DFT results

Task: estimate the PBEsol result for CrTe2 (Pa-3) (remark: without LO-TO splitting).
Answer: maximum zone-center phonon frequency (no LO-TO splitting) 238 cm-1

Task: estimate the HSE06 result for KRbLaYS4 (P2/m).
Answer: hole eff. mass (directional harmonic avg.) 0.660 m0, VRH shear modulus G 25.44 GPa, E_VRH 63.54 GPa, maximum zone-centre phonon frequency ω_max of the modelled cell 271.7 cm-1, ν_VRH 0.249 and vL (polycrystal) 4.660 km s⁻¹

Task: estimate the B3LYP+SOC result for ordered Mg0.5Hg0.5Te (P-4m2) (-0.5% (001) biaxial strain).
Answer: lowest zone-center optical phonon frequency (negative if imaginary) 36.33 cm-1

Q: What does r²SCAN give for CaAgRhH6 (F-43m) (+0.75% uniaxial strain along [001])?
A: The strain energy is 0.123 meV per atom and the σ (uniaxial, tension positive) is 0.549 GPa.

Q: What does MACE-MPA-0 (machine-learned potential) give for Zr2TiNbGe2 (P-4m2)?
A: The volume is 18.4 Å3/atom.

Task: estimate the HSE06 result for NiPd2O4 (Cmmm) (remark: doubtful: it relaxed to a cell whose proportions differ from the given one's by over 8%).
Answer: formation energy from the elements -0.25 eV atom⁻¹

Task: estimate the vdW-DF3-opt1 result for SrCaCu2Ga2 (P-3m1).
Answer: formation energy from the elements -0.34 eV atom⁻¹

Q: What does LDA+SOC give for WNbCSi (Pmm2)?
A: The mean density of states in a window of roughly ±0.2 eV centred on EF is 0.477 states/eV per atom and the average vF is 3.741 10⁵ m/s.

Q: What does PBEsol+U+D3(BJ)-ATM give for zinc-blende ZnS (F-43m)?
A: The volume is 19.0 Å3/atom.
When ZnS (F-43m) is measured, the volume is 19.78 Å³/atom (diffraction).

Q: What does HSE06 give for BaBe2P2 (I4/mmm)?
A: The computed band gap is 0.87 eV.

Q: What does PBEsol give for LaW2Si2C (P4/mmm)?
A: The ρ(300 K) is 30.9 uOhm cm.

Q: What does HSE06 give for BaCd2S3 (Immm) (on the lattice of BaSr2S3)?
A: The computed Eg^dir is 1.335 eV.

Task: estimate the PBEsol result for LiMnSb (P4/nmm) (remark: not the ground state).
Answer: formation energy from the elements -0.02 eV atom⁻¹

Q: What does GW (G₀W₀@r2SCAN) give for ordered Mg0.5Zn0.5O (I41/amd) (-0.75% (001) biaxial strain)?
A: The computed band gap is 4.15 eV.
Measurements on Mg0.5Zn0.5O (alloy) find a band gap of 4.5 eV (film).

Task: estimate the r²SCAN result for Nb2WMo (Pmmm).
Answer: lattice parameter a 3.218 Å, lattice constant b 4.547 Å, length of lattice vector c 4.570 Å, mass density 11.56 g/cc and mean NN distance 2.785 Å

Q: What does HISS+SOC give for In4Al3Sb4As3 (R3m) (remark: doubtful: the gap is so narrow that the bands may be crossed or inverted)?
A: The computed Eg^dir is 0.141 eV.